First-principles data

| Crystal | Space group | Functional | Remark | Highest-frequency Γ mode without LO–TO splitting [1/cm] | lab value |
|---|---|---|---|---|---|
| spinel Cr2O4Zn | - | RPBE | without LO-TO splitting | 626 | highest zone-centre phonon = 684 cm⁻¹ (cubic normal spinel, powder, 300 K, Raman) |
| TeZn | - | B3LYP | without LO-TO splitting | 161 | highest zone-centre phonon = 177 cm⁻¹ (zinc blende, single crystal, 300 K, off-resonance Raman) |
| Ti3AlC2 | P63/mmc | LAK | without LO-TO splitting | 672 | highest zone-centre phonon = 663 cm⁻¹ (by Raman scattering) |
| rock-salt EuSe | Fm-3m | r2SCAN meta-GGA | without LO-TO splitting | 134 | zone-centre TO phonon = 130 cm⁻¹ (cubic, 4.2 K, Raman scattering) |
| monoclinic CuO | C2/c | r²SCAN+D4 | without LO-TO splitting | 621 | highest zone-centre phonon = 633.5 cm⁻¹ (monoclinic tenorite, powder, in situ Raman) |
| 1T-PtS2 | - | DFT (PBEsol) | without LO-TO splitting | 327 | PtS2 (P-3m1): highest zone-centre phonon = 343 cm⁻¹ (film, Raman) |
| matlockite-type BiIO | - | r²SCAN+rVV10, harmonic | without LO-TO splitting | 448 | - |
| stibnite Sb2S3 | Pnma | MS2 | without LO-TO splitting | 342 | - |
| zinc-blende GaSb | F-43m | HSE06+D3 | without LO-TO splitting | 238 | highest zone-centre phonon = 226 cm⁻¹ (by Raman scattering, on a bulk sample) |
| zircon-type LuO4V | I41/amd, #141 | revPBE | without LO-TO splitting | 868 | highest zone-centre phonon = 901 cm⁻¹ (Raman) |
| strontiofluorite (F2Sr) | - | RPBE | without LO-TO splitting | 254 | highest zone-centre phonon = 383 cm⁻¹ (fluorite, 300 K) |
| F6Rb2Zr | P-3m1, #164 | r2SCAN meta-GGA | without LO-TO splitting | 577 | - |
| Al2O12W3 | Pbcn, #60 | PET-OMAD, harmonic, on a structure that the potential relaxed and DFT didn't | without LO-TO splitting | 1032 | - |
| CsCl-type ITl | - | HSE06 hybrid DFT | too near zero to be told from an imaginary frequency; without LO-TO splitting | 17 | zone-centre TO phonon = 53 cm⁻¹ (CsCl type, infrared absorption) |
| B1 AgBr | - | MS2 | without LO-TO splitting | 81 | highest zone-centre phonon = 79 cm⁻¹ (290 K, far-infrared reflection) |
| xenotime YPO4 | I41/amd | PBE0 | without LO-TO splitting | 1074 | highest zone-centre phonon = 1056 cm⁻¹ (295 K, micro-Raman) |
| zircon-type ScPO4 | I41/amd | PET-MAD, harmonic, on a structure that the potential relaxed and DFT didn't | without LO-TO splitting | 1037 | - |
| rock-salt RbF | Fm-3m | rev-vdW-DF2 | without LO-TO splitting | 157 | highest zone-centre phonon = 156 cm⁻¹ (far-infrared reflection) |
| Ba2CuO6Te | C2/m, #12 | optB86b-vdW | without LO-TO splitting | 641 | - |
| V2AlC MAX phase | P63/mmc | r²SCAN+rVV10 | without LO-TO splitting | 705 | - |
| scheelite O4SrW | I41/a, #88 | revPBE+D3 | without LO-TO splitting | 905 | highest zone-centre phonon = 921 cm⁻¹ (room-temperature Raman scattering) |
| PtSe2 | P-3m1, #164 | DFT (PBEsol) | without LO-TO splitting | 218 | - |
| HgTe | F-43m, #216 | vdW-DF3-opt2 | without LO-TO splitting | 104 | HgTe (zinc blende, F-43m): highest zone-centre phonon = 116 cm⁻¹ (film, 1.5 K, resonant Raman scattering) |
| B1 IK | - | r²SCAN+rVV10 | without LO-TO splitting | 110 | IK (Fm-3m): highest zone-centre phonon = 101 cm⁻¹ (film, far-infrared transmission) |